Calculated properties

1. Pd12Pt3Al [P4/mmm]: DFT (r2SCAN) volume per atom 14.9 Å³/atom
2. NaIn2GaF6 [Fm-3m]: DFT (r2SCAN) volume per atom 14.8 Å³/atom
3. GeHF5 [Cc]: r²SCAN+rVV10 volume per atom 13.3 Å³/atom
4. MgV4Ir5 [P4/mmm]: DFT (r2SCAN) volume per atom 14.0 Å³/atom
5. Nb5Al4 [P63/mcm]: DFT (r2SCAN) volume per atom 16.9 Å³/atom
6. Fe4Co3 [R-3m]: DFT (r2SCAN) volume per atom 11.4 Å³/atom
7. Sr4Pd3Ga [Pmm2]: DFT (r2SCAN) volume per atom 28.6 Å³/atom
8. ScCo2GeC [Cmcm]: DFT (r2SCAN) volume per atom 12.5 Å³/atom
9. TiPt5Be4 [P4/mmm]: DFT (r2SCAN) volume per atom 12.1 Å³/atom
10. Ba3CrU2O9 [Cm]: r²SCAN+U volume per atom 15.5 Å³/atom
11. C14H14Cl2CuN2O2 [P-1]: r²SCAN+rVV10 volume per atom 10.2 Å³/atom; vs experiment: volume = 10.87 Å³/atom (297 K, diffraction)
12. AgPtPuO6 [P-31c]: DFT (r2SCAN) volume per atom 13.5 Å³/atom
13. Ga2Sn3Br8 [C2/m]: r²SCAN+rVV10 volume per atom 33.9 Å³/atom
14. Ba2Pt4InAs3 [P-4m2]: DFT (r2SCAN) volume per atom 21.8 Å³/atom
15. CaAgBi [P63/mmc]: r²SCAN+rVV10 volume per atom 26.7 Å³/atom
16. PbCrO3 [Pm-3m]: r²SCAN+U volume per atom 11.4 Å³/atom
17. C14H16N2O6S2 [P21/c]: r²SCAN+rVV10 volume per atom 9.9 Å³/atom
18. Ge(SO4)2 [R3]: DFT (r2SCAN) volume per atom 12.1 Å³/atom
19. C24H16Cu2FeI4N8 [P-1]: r²SCAN+rVV10 volume per atom 12.3 Å³/atom
20. HfTa2Si [Cmcm]: DFT (r2SCAN) volume per atom 17.9 Å³/atom
21. Y2HfSe5 [Pnma]: DFT (r2SCAN) volume per atom 23.3 Å³/atom
22. MnN2Cl2 [C2/m]: r²SCAN+rVV10 volume per atom 21.4 Å³/atom
23. CaNiGeH [P4/nmm]: DFT (r2SCAN) volume per atom 15.3 Å³/atom; vs experiment: volume = 15.52 Å³/atom (diffraction)
24. Cs2Li2PaSe4 [C2/m]: r²SCAN+rVV10 volume per atom 29.4 Å³/atom